Simulation summary

cubic AsNaSr [No. 216], constrained to the NaSrP lattice | HSE | theoretical min. direct gap 2.440 eV
orthorhombic ordered ZnS0.4Se0.6 [No. 44], under uniaxial strain of +2.4% in the [010] direction | r²SCAN | unit-cell parameter a 3.930 Å | cell parameter along the b axis 20.11 Å | c lattice constant 5.470 Å | density ρ 4.824 g/cc | mean nearest-neighbour distance 2.379 Å | shortest S nearest-neighbour distance 2.348 Å
monoclinic PtS3SeW [No. 8] | r²SCAN+rVV10 | ΔE_f -0.39 eV atom⁻¹
orthorhombic Cs4K2Rb2S3Se [No. 42] | PET-MAD-S 1.6+D3(BJ) (machine-learned potential) | ΔE_f -1.28 eV atom⁻¹
tetragonal BeCu2GeTe4 [No. 82] | GGA-PBEsol | C44 37.83 GPa | Hill-averaged Poisson ratio 0.289 | polycrystalline longitudinal sound velocity 4.040 km s⁻¹ | polycrystalline transverse sound velocity 2.202 km s⁻¹ | Θ_D (elastic) 250.1 K
BiPS2I2 [Pm] | r²SCAN+D3(BJ) | theoretical VBM–CBM gap 1.04 eV
C15 TiCo2 [Fd-3m] | r²SCAN | cell volume per atom 11.9 A^3/atom [expt.: volume 12.55 Å³/atom (diffraction)]
rhombohedral C3TaTi5 [No. 146] | r²SCAN | density ρ 6.328 g/cc | mean nearest-neighbour distance 2.118 Å | unit-cell parameter a 5.311 Å | c lattice constant 14.70 Å | mean bond length between the Ti site and its 3 nearest neighbours 2.125 Å
MnRuRhGe [F-43m] | vdW-DF2 | net magnetic moment μ 1.01 μB/atom
tetragonal Br2Cl4Cs2Sn [No. 139] | GGA-PBEsol | ΔE_f -1.54 eV atom⁻¹
rhombohedral LaLiSe2 [No. 166] | GGA-PBEsol | cell volume per atom 24.9 A^3/atom
rhombohedral ordered Mg0.5Zn0.5O [No. 166] | HSE (remark: doubtful: it includes the strain energy of another functional's geometry) | relative energy vs. the P4/mmm polymorph 0.71 meV/atom